Calculated properties

Q: What does HSE06+D3(BJ) give for Ag2SnCl6 [R-3]?
A: The calculated direct band gap is 3.343 eV.

Task: estimate the r2SCANh result for SrB2PbO6 [R-3] (+1.5% biaxial strain in the (0001) plane).
Answer: calculated direct band gap 4.079 eV

Q: What does LDA give for C₆H₆Br₂N₂O [P-1, No. 2]?
A: The calculated direct band gap is 2.664 eV.

Task: estimate the DD-r2SCANH result for CO₂ [P4₂/mnm, No. 136] (2 GPa).
Answer: calculated direct band gap 12.33 eV

Task: estimate the HSE result for Sr₄Ga₆O₁₂S [I-43m, No. 217] (under biaxial strain of +1.5% in the (001) plane).
Answer: calculated direct band gap 3.717 eV

Q: What does HSE give for ZnIn₂GeN₄ [I-42m, No. 121]?
A: The calculated direct band gap is 1.610 eV.

Q: What does DD-RSH-CAM give for Ba₂GeO₄ [Ama2, No. 40]?
A: The calculated direct band gap is 6.810 eV.

Task: estimate the HSE03 result for Al2TeO6 [P-31m] (+3% biaxial strain in the (11-20) plane, other dimensions held).
Answer: calculated direct band gap 2.767 eV

Task: estimate the GGA-PBEsol result for Cs₂K₄I₅Br [Amm2, No. 38] (+5.4% shear, axes [001] and [010]).
Answer: calculated direct band gap 3.743 eV

Task: estimate the revM11 result for BTe [P-3m1] (on the lattice of BSe) (remark: doubtful: the step to a band edge, which was taken from another method's bands, may not hold here).
Answer: calculated direct band gap 7.674 eV

Q: What does CAM-B3LYP give for KAgO₂ [C2/m, No. 12]?
A: The calculated direct band gap is 6.173 eV.

Q: What does rMGGAC give for YHCl₂ [P6₃/mmc, No. 194] (uniaxial strain ∥ [1-100]: +1%)?
A: The calculated direct band gap is 4.702 eV.

Task: estimate the DD-RSH-CAM result for AgZrPO5 [C2/c].
Answer: calculated direct band gap 6.239 eV

Task: estimate the r2SCANh result for C₂H₆Cl₅SeTa [Cmc2₁, No. 36].
Answer: calculated direct band gap 3.247 eV

Task: estimate the HSE06@PBE result for AlGa3P2As2 [Cm].
Answer: calculated direct band gap 2.056 eV

Task: estimate the r2SCANh result for X2-Y₂SiO₅ (under biaxial strain of -1% in the (001) plane).
Answer: calculated direct band gap 6.338 eV
Experiment gives unstrained Y2SiO5 (C2/c) an optical gap of 6.69 eV (8 K).

Task: estimate the GFN1-xTB (tight binding) result for B₆NAs₅ [Pmm2, No. 25].
Answer: calculated direct band gap 1.197 eV

Task: estimate the HSE result for Cd₂InVAs₄ [I-4, No. 82] (under biaxial strain of -0.75% in the (001) plane).
Answer: calculated direct band gap 0.973 eV, strain energy Es 0.572 meV/atom and ⟨σ∥⟩ (tension positive) -0.464 GPa

Q: What does WC give for InGaS₃ [P6₁, No. 169]?
A: The calculated direct band gap is 2.047 eV.
In the lab, it shows a band gap of 2.73 eV (imaging spectroscopic ellipsometry).

Task: estimate the r²SCAN result for TlGaF₆ [R-3, No. 148] (in the unit cell of InGaF₆).
Answer: calculated direct band gap 3.720 eV

Task: estimate the TASK result for ZnSnO3 [P4/mbm].
Answer: calculated direct band gap 2.362 eV
In experiments on ZnSnO3 (R-3), the optical gap is 3.7 eV (at an unstated temperature, by optical absorption).

Q: What does GLLB-SC give for a 2D sheet of SnZnSe₂ (both in-plane lattice constants changed by +1.2%)?
A: The calculated direct band gap is 2.414 eV.

Q: What does HSE06+D3(BJ) give for C₁₀H₆I₆N₂O₂ [P-1, No. 2]?
A: The calculated direct band gap is 2.367 eV and the hole effective mass (harmonic mean over directions) is 2.764 m_0.

Task: estimate the HSE06+D3(BJ) result for ScPS₄ [P-1, No. 2] (under biaxial strain of -2.25% in the (001) plane).
Answer: calculated direct band gap 2.881 eV